DFT results

Q: What does DFT-HSE06 give for RhSbSe (space group P2₁3, #198) (P = 10 GPa)?
A: The lattice parameter along the a axis is 6.047 angstrom, the D_calc is 9.120 g/cm^3, the average nearest-neighbor distance ⟨d_NN⟩ is 2.500 angstrom and the mean Sb-site bond distance (CN = 4) is 2.554 angstrom.
When RhSbSe (pyrite type, P213) at ambient pressure is measured, a = 6.176 Å (298 K, ordered) and the density is 8.56 g/cm³ (298 K, ordered, X-ray density).

Q: What does HSE06+D3 give for SiBr4 (space group I-42m) (at 2 GPa)?
A: The lattice parameter along the a axis is 5.410 angstrom, the c is 10.21 angstrom, the D_calc is 3.864 g/cm^3, the average nearest-neighbor distance ⟨d_NN⟩ is 2.181 angstrom, the minimum first-shell distance around Br is 2.181 angstrom and the d_max from Br to its first coordination shell is 2.181 angstrom.
As measured, SiBr4 (phase not stated) at ambient pressure has a density of 3.292 g/cm³ (194 K, solid).

Q: What does DFT-HSE06 give for K₂TlTaSe₄ (space group I-42m, #121)?
A: The lattice parameter along the a axis is 8.116 angstrom, the c is 8.005 angstrom, the D_calc is 4.909 g/cm^3, the average nearest-neighbor distance ⟨d_NN⟩ is 2.739 angstrom and the average distance from K to its 4 nearest neighbors is 3.345 angstrom.

Q: What does DFT-r2SCAN give for BaIr₂Ni (space group R3m, #160)?
A: The lattice parameter along the a axis is 4.332 angstrom, the c is 16.66 angstrom, the D_calc is 10.68 g/cm^3 and the average nearest-neighbor distance ⟨d_NN⟩ is 2.614 angstrom.

Q: What does DFT-r2SCAN give for RuGa₂ (space group Fddd, #70) (P = 3 GPa)?
A: The lattice parameter along the a axis is 4.700 angstrom, the unit-cell edge length b is 8.128 angstrom, the c is 8.652 angstrom, the D_calc is 9.668 g/cm^3 and the average nearest-neighbor distance ⟨d_NN⟩ is 2.548 angstrom.
As measured, RuGa2 (orthorhombic TiSi2 type, Fddd) has a = 8.19, c = 8.712 Å (ceramic, powder XRD, on the paper's own axes).

Task: estimate the DFT-HSE06 result for Cu₂SnS₂Te (space group Imm2, #44) (P = 12 GPa).
Answer: lattice parameter along the a axis 3.913 angstrom, unit-cell edge length b 11.32 angstrom, c 5.390 angstrom, D_calc 6.086 g/cm^3, average nearest-neighbor distance ⟨d_NN⟩ 2.292 angstrom and mean Sn-site bond distance (CN = 2) 2.346 angstrom

Q: What does DFT-r2SCAN give for NbMoSi₄ (space group C2/m, #12) (P = 4.5 GPa)?
A: The lattice parameter along the a axis is 8.577 angstrom, the unit-cell edge length b is 3.202 angstrom, the c is 6.447 angstrom, the D_calc is 6.091 g/cm^3, the average nearest-neighbor distance ⟨d_NN⟩ is 2.612 angstrom and the minimum first-shell distance around Nb is 2.650 angstrom.

Task: estimate the DFT-r2SCAN result for LaNbO₄ (space group Cmc2₁, #36).
Answer: lattice parameter along the a axis 3.947 angstrom, unit-cell edge length b 14.64 angstrom, c 5.682 angstrom, D_calc 5.985 g/cm^3, average nearest-neighbor distance ⟨d_NN⟩ 2.016 angstrom and average distance from La to its 9 nearest neighbors 2.615 angstrom
In the lab, LaNbO4 (monoclinic, C2/c) shows a density of 5.906 g/cm³ (powder, X-ray density, XRD unit cell).

Q: What does DFT-r2SCAN give for TiMo₇ (space group P4/mmm, #123)?
A: The lattice parameter along the a axis is 4.448 angstrom, the c is 6.309 angstrom, the D_calc is 9.573 g/cm^3, the average nearest-neighbor distance ⟨d_NN⟩ is 2.724 angstrom, the minimum first-shell distance around Mo is 2.721 angstrom and the d_max from Mo to its first coordination shell is 2.732 angstrom.

Task: estimate the DFT-r2SCAN result for MgRhCuZn (space group Pmmm, #47).
Answer: lattice parameter along the a axis 3.542 angstrom, unit-cell edge length b 3.927 angstrom, c 3.935 angstrom, D_calc 7.771 g/cm^3 and average nearest-neighbor distance ⟨d_NN⟩ 2.644 angstrom

Q: What does DFT-PBEsol give for KAlSe₂ (space group C2, #5)?
A: The lattice parameter along the a axis is 12.37 angstrom, the unit-cell edge length b is 7.303 angstrom, the c is 6.090 angstrom, the D_calc is 2.775 g/cm^3, the average nearest-neighbor distance ⟨d_NN⟩ is 2.603 angstrom and the lattice angle β of the conventional cell is 102.9 degrees.

Q: What does DFT-r2SCAN give for LiLa₂AuO₂Se₂ (space group P-4m2, #115)?
A: The lattice parameter along the a axis is 4.124 angstrom, the c is 9.112 angstrom, the D_calc is 7.198 g/cm^3, the average nearest-neighbor distance ⟨d_NN⟩ is 2.525 angstrom, the minimum first-shell distance around Li is 2.661 angstrom and the d_max from Li to its first coordination shell is 2.916 angstrom.